Si8CGe7 (space group C2)
functional: DFT-r2SCAN
electron effective mass: 0.28 m_e

Ca2In (space group Pnma, orthorhombic), under biaxial strain of -2% in the (001) plane
functional: DFT-PBEsol
density of states within about 0.4 eV of the Fermi level: 0.778 states/eV per atom
energy relative to the unstrained cell: 5.129 meV/atom
mean in-plane stress, positive in tension: -1.316 GPa

In2Ga6Se5S3 (space group P3m1, trigonal), uniaxially strained by -1.6% along [11-20]
functional: PBE+D3(BJ)
mean transverse strain: 0.366 %

rocksalt silver(I) bromide, relaxed from P21/m
functional: GFN1-xTB (tight binding)
volume: 25 Å³/atom
experiment: volume = 24.04 Å³/atom (diffraction)